rev-vdW-DF2 predicts that tetragonal MgGeO2 [No. 129] has a density of 3.977 g/cm³, a mean distance to the nearest neighbour of 2.004 Å, a lattice constant a of 3.815 Å, a lattice constant c of 7.397 Å and a mean distance from the Mg site to its 4 nearest neighbours of 1.959 Å.
SevenNet-0 (machine-learned potential) gives orthorhombic indium copper oxide InCu3O2 [No. 51] a shear modulus (Hill average) of 13.04 GPa, a Young's modulus (Hill average) of 36.97 GPa, a Poisson's ratio (Hill average) of 0.417, a longitudinal speed of sound in a polycrystal of 3.830 km/s, a transverse speed of sound in a polycrystal of 1.442 km/s and an elastic Debye temperature of 198.0 K.
LDA gives orthorhombic ordered Mg0.75Zn0.25O [No. 65] (biaxially strained by -2% in the (001) plane) a theoretical band gap of 3.5 eV.
GGA-PBE gives RbCl [Pm-3m] (+1% biaxial strain in the (111) plane) (remark: without LO-TO splitting) a top optical phonon of 90 cm-1. Experimentally, RbCl (Fm-3m) has a highest zone-centre phonon of 118 cm⁻¹ (film, far-infrared transmission).
PET-OMAD-S (machine-learned potential) gives rhombohedral zirconium rhodium aluminum arsenide Zr2Rh4AlAs [No. 166] a volume of 16 Å³/atom.
GGA-PBEsol predicts that hexagonal LuFe6Ge3Si3 [No. 187] has an energy of formation of -0.5 eV/atom.
PET-OMAD-S (machine-learned potential) predicts that Ba2SrSi6 [P-3m1] (-1.5% biaxial strain in the (10-10) plane) has a volume of 23 Å³/atom.
GGA-PBEsol gives a 2D form of WSSe (ε_biax = +2% in plane) a lowest optical phonon at the zone centre (negative if imaginary) of 199.2 cm⁻¹.
GFN1-xTB (tight binding) predicts that rhombohedral ordered CoGe0.25Si0.75 [No. 146] (applied [0001]–[11-20] shear of +3.6%) has an energy relative to the unstrained cell of 3.842 meV/atom and a shear stress of 2.890 GPa.
r²SCAN gives HfTa [P-3m1] an energy of formation of 0.3 eV/atom.
r²SCAN gives cubic NdSe (neodymium monoselenide) [No. 225] (cell parameters taken from NdTe) a mean Fermi velocity of 0.301 10⁵ m/s, a spin polarisation near the Fermi level of 97.39 % and a largest spin moment on one atom of 3.310 μB. In the lab, unstrained NdSe (cubic, Fm-3m) shows an ordered moment of 1.57 μB (for Nd, 4.2 K).
LDA (VWN) predicts that a 2D form of NiO (nickel oxide) has a density of states within about 0.4 eV of the Fermi level of 1.119 states/eV per atom, a spin polarisation near the Fermi level of -40.41 % and a largest spin moment on one atom of 0.786 μB.
GGA-PBEsol predicts that trigonal Ge2Si9C [No. 156] (biaxially strained by +0.8% in the (0001) plane) has a theoretical band gap of 0.0 eV.
LDA gives Y6AlC2Pb [P4/mmm] (-2% biaxial strain in the (001) plane) a lattice constant a of 4.707 Å, a lattice constant c of 9.677 Å, a density of 6.132 g/cm³, a mean distance to the nearest neighbour of 2.562 Å, a shortest distance from Y to its first shell of neighbours of 2.354 Å and a longest distance from Y to its first shell of neighbours of 2.430 Å.
GGA-PBEsol gives rhombohedral Ti2CN [No. 166] (biaxially strained by +2% in the (0001) plane) a volume of 10 Å³/atom.
HSE06@PBE predicts that LiI [Fm-3m] has a theoretical smallest direct gap of 5.244 eV. Experimentally, it has a band gap of 5.9 eV.
r²SCAN predicts that δ′-niobium nitride (initial structure: NiAs type) has an elastic constant C13 of 160.6 GPa, an elastic constant C33 of 789.1 GPa, an elastic constant C44 of 264.4 GPa, an energy relative to the P63/mmc structure of 181.6 meV/atom, a Poisson's ratio (Hill average) of 0.264 and a longitudinal speed of sound in a polycrystal of 8.300 km/s. Experiment gives NbN (hexagonal epsilon-NbN, P63/mmc) a Poisson's ratio of 0.272 (ceramic, 300 K, ultrasonic interferometry) and a longitudinal speed of sound of 8.77 km/s (ceramic, 300 K, ultrasonic interferometry).
PET-OMat-S (machine-learned potential) gives monoclinic molybdenum vanadium selenide MoV3Se8 [No. 12] a volume of 19 Å³/atom.
PET-OMat-S (machine-learned potential) gives rhombohedral cobalt iridium silicide Co3IrSi4 [No. 146] an energy of formation of -0.6 eV/atom.
r2SCAN+rVV10 gives monoclinic ordered Sn0.5Ge0.5Bi2Te4 [No. 12] (biaxially strained by -1.5% in the (001) plane) a density of states within about 0.4 eV of the Fermi level of 0.419 states/eV per atom.
PET-OMat-S (machine-learned potential) gives rhombohedral Mn-Ru compound MnRu3 [No. 166] (remark: not the ground state) a volume of 14 Å³/atom.
HSE06@PBE gives tetragonal ordered Cs3Cd0.5Zn0.5Br5 [No. 121] a theoretical band gap of 4.4 eV.
MS2 gives trigonal Ge2SbGaTe5 [No. 156] (biaxially strained by -1.6% in the (0001) plane) a density of states within about 0.2 eV of the Fermi level of 0.326 states/eV per atom.
PBE+U predicts that ScFeF5 [Cmcm] has a net moment of 0.0 μB/atom.
GGA-PBE gives trigonal ordered In0.5Ga0.5N [No. 156] (cell parameters taken from InAlN2) a theoretical smallest direct gap of 0.358 eV. In the lab, In0.5Ga0.5N (alloy, wurtzite, P63mc) shows a band gap of 1.75 eV (film, 295 K, optical absorption).
PET-OMat-S (machine-learned potential) gives trigonal palladium nickel silicide PdNi3Si2 [No. 164] a shear modulus (Hill average) of 61.05 GPa, a Young's modulus (Hill average) of 165.2 GPa, an elastic constant C11 of 310.8 GPa, an elastic constant C12 of 199.8 GPa, an elastic constant C13 of 122.9 GPa and an elastic constant C33 of 229.0 GPa.
GGA-PBEsol predicts that orthorhombic potassium scandium titanium oxide KScTi2O6 [No. 38] has an energy of formation of -3.0 eV/atom.
PET-OMat-S+D3(BJ) (machine-learned potential) gives HfZrSe4 [P-3m1] (+1.5% biaxial strain in the (0001) plane) (remark: without LO-TO splitting) a top optical phonon of 255 cm-1.
PW91 predicts that Au [Im-3m] has a theoretical band gap of 0.0 eV. In experiments on Au (Fm-3m), the band gap is 0 eV (a metal, no gap).
r²SCAN gives cubic ZnO (zinc oxide) [No. 216] (biaxially strained by +1.5% in the (111) plane) a hole mass (harmonic mean over directions) of 0.582 m_e, an energy relative to the unstrained cell of 4.312 meV/atom and a mean in-plane stress, positive in tension of 3.841 GPa. Experimentally, unstrained ZnO (P63mc) has a hole mass of 0.59 m_e (overall value).
r²SCAN gives CsCl-type ruthenium monosilicide (applied [001]–[110] shear of +3.6%) a theoretical band gap of 0.0 eV. In experiments on unstrained RuSi (P213), the band gap is 0.31 eV (activated resistivity).
GGA-PBEsol gives orthorhombic lead zinc fluoride PbZnF4 [No. 36] a volume of 14 Å³/atom.